First-principles data

Calculations on AgSn2Se3 (C2/m) (C2/m order) with MACE-MPA-0 (machine-learned potential) yield a Hill-averaged shear modulus G_H of 18.34 GPa, a polycrystalline Young's modulus (Hill) of 49.25 GPa, a highest Γ-point phonon frequency of the simulation cell of 142.5 cm⁻¹, a total energy with respect to the Immm-ordered phase of -2.571 meV per atom, a VRH Poisson's ratio of 0.343 and a polycrystalline longitudinal elastic wave velocity v_l of 3.443 km s⁻¹.
Calculations on MnRh2Ge4 (P4/mmm) with DFT (r2SCAN) yield a formation energy of -0.10 eV atom⁻¹.
Calculations on InSnCrCl6 (P3) with rVV10 yield a C44 of 3.53 GPa and a VRH Poisson's ratio of 0.339.
With HISS+SOC, we obtain for Sc2AuIn (P4/mmm) a volume of 21.0 Å^3/atom.
With HLE17, we obtain for AlB5N5As (P-6m2) a theoretical smallest direct gap of 0.513 eV.
Calculations on ordered Y2Se0.5Te2.5 (C2/m) with DFT (LDA) yield an electronic DOS in a window of about ±0.2 eV centered on the Fermi energy of 0.165 states/eV per atom.
With BLYP, we obtain for Cu2CrGeSe4 (I-42m) an electronic DOS in a window of about ±0.2 eV centered on the Fermi energy of 0.480 states/eV per atom, a spin polarization near the Fermi level of 68.12 % and a largest atomic spin magnetic moment of 3.736 μB.
Calculations on SrTl2Se2O8 (R-3m) with hybrid DFT (HSE06) yield a theoretical VBM–CBM gap of 5.52 eV.
Calculations on tetragonal CsAuBr3 perovskite (I4/mmm) (-2.4% biaxial strain in the (001) plane, other dimensions held) with revTPSS yield an average electron effective mass of 0.11 mₑ.
With AM05, we obtain for RbMgAgTe2 (I-4m2) a B_0 of 20 GPa.
With WC, we obtain for K2AgF3 (P-3m1) (remark: doubtful) a m_h* (harmonic average over directions) of 8.059 mₑ.
With hybrid DFT (HSE06), we obtain for Mg3La4Ag (P4/mmm) a theoretical VBM–CBM gap of 0.00 eV.
With MACE-MPA-0 (machine-learned potential), we obtain for Cs2NpBr6 (Fm-3m) (remark: not the ground state) a Hill-averaged shear modulus G_H of 6.28 GPa, a polycrystalline Young's modulus (Hill) of 15.66 GPa, a C11 of 19.76 GPa, a C12 of 5.62 GPa, a C44 of 5.79 GPa and a VRH Poisson's ratio of 0.247.
With hybrid DFT (HSE06), we obtain for SrPb3Po4 (Pm-3m) a B_0 of 38 GPa.
Calculations on cubic columbium carbide with DFT (r2SCAN) yield a volume of 11.4 Å^3/atom. Measurements on it find a volume of 11.16 Å³/atom (diffraction).
Calculations on BaAl2In2O7 (P63/m) (at 4.5 GPa) with DFT (r2SCAN) yield a Hill-averaged shear modulus G_H of 65.08 GPa, a polycrystalline Young's modulus (Hill) of 171.8 GPa, a C11 of 241.2 GPa, a C12 of 125.3 GPa and a C13 of 103.9 GPa.